Computed values

Sr2Zn3O5 (Immm), at 4 GPa by PET-OMat-S (machine-learned potential) -> volume 13.0 Å³ per atom
monoclinic MnSb2S4, -0.75% equibiaxial strain in (001) by r²SCAN+rVV10 -> volume 23.4 Å³ per atom [experimental value: unstrained MnSb2S4 (Pnma): volume 22.45 Å³/atom (diffraction)]
Mg7PbSe6Te2 (Amm2), -1.2% uniaxial strain along [001] by PET-MAD-S 1.6 (machine-learned potential) -> volume 29.5 Å³ per atom
YScGaN3 (No. 44) by PET-OMAD-S (machine-learned potential) -> volume 11.7 Å³ per atom
Ga2PAs (No. 156) by GFN1-xTB (tight binding) -> volume 23.2 Å³ per atom
Pb2SeTe (No. 123) by r²SCAN -> volume 32.3 Å³ per atom
rock-salt NaF (Fm-3m) by GGA-PBEsol -> volume 12.4 Å³ per atom [experimental value: volume 12.49 Å³/atom (341 K, diffraction)]
NbWO4 (Cmmm), at 6 GPa by GGA-PBE -> volume 11.3 Å³ per atom
zincblende CdS (No. 216), -1% [001] uniaxial strain by PET-OMat-S (machine-learned potential) -> volume 26.1 Å³ per atom [experimental value: unstrained CdS (F-43m): volume 24.81 Å³/atom (diffraction)]
BaSrTi2O6 (No. 123), -2.4% equibiaxial strain in (100) by revPBE -> volume 12.4 Å³ per atom
Mo6Cu7 (No. 166), +1% equibiaxial strain in (0001) by LDA -> volume 12.8 Å³ per atom
AlInGa2O6 (No. 164), +0.75% equibiaxial strain in (10-10) by GGA-PBE -> volume 11.1 Å³ per atom
Y3CCl5 (No. 189) by r²SCAN -> volume 23.5 Å³ per atom
InGaSe2 (No. 160), +3% [1-100] uniaxial strain by r²SCAN+D3(BJ) -> volume 27.2 Å³ per atom
K2GeBr6 (No. 14) by GGA-PBE -> volume 33.6 Å³ per atom
TiO2 (No. 154) by GGA-PBEsol -> volume 19.6 Å³ per atom [experimental value: TiO2 (P42/mnm): volume 10.41 Å³/atom (diffraction)]